[MS2] SiSn in P63mc (remark: doubtful: it includes the strain energy of another functional's geometry): heat of formation = 0.2 eV atom⁻¹
[PBEsol] CaPd2Ge2 in I4/mmm: cell volume per atom = 18 Å^3/atom
[LDA] CuBr2 in P-3m1: density of electronic states g(E) within roughly 0.2 eV on either side of the Fermi level = 1.908 states/eV per atom, ⟨v_F⟩ = 1.522 10⁵ m/s, maximum local spin moment = 0.000 μ_B; vs measured: CuBr2 (C2/m): ordered moment 0.39 μB (for Cu, at 1.8 K, by neutron diffraction, on a powder)
[LDA] K2ClI in R-3m: lattice constant a = 4.543 Å, c lattice constant = 22.53 Å, crystallographic density D_x = 2.976 g/cc, mean NN distance = 3.163 Å
[PBE+U] TiHfO2S2 in Cmmm, at 8 GPa: calculated bandgap = 0.0 eV
[r²SCAN] YTaO4 in Cmmm: heat of formation = -3.5 eV atom⁻¹; vs measured: YTaO4 (M' monoclinic, P2/c): formation enthalpy -2067 kJ/mol (powder, 298 K, oxide melt solution calorimetry with literature oxide enthalpies)
[LDA] GaLiCs2H4F2 in C2/m (remark: doubtful): harmonic average of the effective mass of holes over crystal directions = 0.735 m_e
[PBE] Sn2Rb2O3 in R-3m, (0001) plane strained biaxially by +0.5% (remark: doubtful: the differences between the cells may be largely numerical noise or rounding): average electron effective mass = 0.34 m_e
[PET-MAD-S 1.6 (machine-learned potential)] Ag2CuSn in P3m1: wavenumber of the lowest-lying optical phonon at the Brillouin zone centre (negative if imaginary) = 48.70 cm⁻¹
[HSE06@PBE] AlGa2P2As in P3m1, at 2 GPa: calculated lowest direct bandgap = 2.495 eV
[SevenNet-0 (machine-learned potential)] Li2Mg in Fd-3m, (001) plane strained biaxially by -1% (remark: without LO-TO splitting): ω_max(Γ) = 472 cm⁻¹
[PET-OMAD-S (machine-learned potential)] CuSbS2 in R3m: heat of formation = -0.1 eV atom⁻¹; vs measured: CuSbS2 (Pnma): formation enthalpy -126.9 kJ/mol, or -0.3288 eV/atom (powder, 298 K, EMF with a Cu+ solid electrolyte)
[PET-OMAD-S (machine-learned potential)] AlGaAg2S4 in I-4, (001) plane strained biaxially by +1.6%: cell volume per atom = 21 Å^3/atom
[PBE+D3(BJ)] trigonal Se, (10-10) plane strained biaxially by +0.8% (remark: without LO-TO splitting): ω_max(Γ) = 201 cm⁻¹; vs measured: unstrained Se (trigonal, P3121): highest zone-centre phonon 237 cm⁻¹ (A1 mode, Raman scattering)
[RPBE] NbMoSi4 in Cmmm (remark: doubtful: it includes the strain energy of another functional's geometry): heat of formation = -0.4 eV atom⁻¹
[r²SCAN] SnO2 in P6222: average electron effective mass = 0.36 m_e; vs measured: SnO2 (P42/mnm): electron mass 0.3 m_e (density-of-states)
[LDA] RbAuSe in Cmcm: cell volume per atom = 29 Å^3/atom; vs measured: volume 31.76 Å³/atom (diffraction)
[PBEsol] NiPtGeSi in Pmn21: largest Ni–ligand distance in the first coordination shell = 2.908 Å
[PBE] B2 ZnAg: second-order elastic constant C44 = 54.69 GPa, Hill-averaged Poisson ratio = 0.388; vs measured: C44 54.8 GPa (ultrasonic pulse-echo data of Matsuo 1980)
[PET-MAD-S 1.6 (machine-learned potential)] NbLaSi2 in Pmn21: shear modulus (VRH average) = 65.49 GPa, Young's modulus (Voigt–Reuss–Hill average) = 162.1 GPa
[PBE] MoN in P63/mmc, +1.6% equibiaxial strain in (10-10), other strain components zero: density of electronic states g(E) within roughly 0.2 eV on either side of the Fermi level = 0.422 states/eV per atom, strain-induced change in total energy = 13.60 meV/atom, average in-plane stress (tensile positive) = 12.92 GPa
[PBE+U] Ba4Co6WO16 in I-4m2: calculated lowest unoccupied minus highest occupied band energy on the Brillouin-zone sampling grid (can exceed the band gap, 0 if smaller than 0.1 eV) = 0.74 eV
[PBE] BiCuBr4 in Cmmm: calculated lowest direct bandgap = 0.692 eV
[PBEsol] Al2GaInN4 in P-42m: cell volume per atom = 12 Å^3/atom
[PBE] CaBa3 in P63/mmc: cell volume per atom = 58 Å^3/atom
[PBEsol] SnSi4C5 in Imm2, (001) plane strained biaxially by +0.5% (remark: without LO-TO splitting): ω_max(Γ) = 855 cm⁻¹
[r²SCAN] cubic TiBaO3 in Pm-3m, +1.8% shear, axes [001] and [110] (remark: doubtful): harmonic average of the effective mass of holes over crystal directions = 1.188 m_e
[PET-MAD-S 1.6 (machine-learned potential)] AlGa3As4 in Pm, (001) plane strained biaxially by -2%: cell volume per atom = 22 Å^3/atom
[rev-vdW-DF2] WMoO6 in P21/m, -2.4% uniaxial strain along [010], other dimensions held: mean NN distance = 1.780 Å, minimum first-shell distance around W = 1.708 Å, largest W–ligand distance in the first coordination shell = 2.043 Å
[SevenNet-0 (machine-learned potential)] Cr2Mo4CN5 in P3m1, (0001) plane strained biaxially by -3.6%: strain-induced change in total energy = 39.05 meV/atom, average in-plane stress (tensile positive) = -20.98 GPa
[HSE06] CrGeO3 in R-3: net magnetic moment μ = 0.0 μ_B/atom
[PBE] Ga2AlInAs4 in Cm: crystallographic density D_x = 4.804 g/cc, mean NN distance = 2.507 Å, lattice constant a = 15.36 Å, cell length b = 4.126 Å, c lattice constant = 7.157 Å, lattice parameter β (conventional cell) = 117.7 deg